half-Heusler hafnium nickel tin in F-43m was studied in LAK, where its average volume per atom equals 19.6 Å3/atom. When it is measured, the volume is 18.77 Å³/atom (diffraction).
BiCu3S3 in P212121 was studied in PBEsol (remark: it relaxed far from the starting structure; the highest of several in any direction), where its LO(Γ) frequency equals 351 1/cm.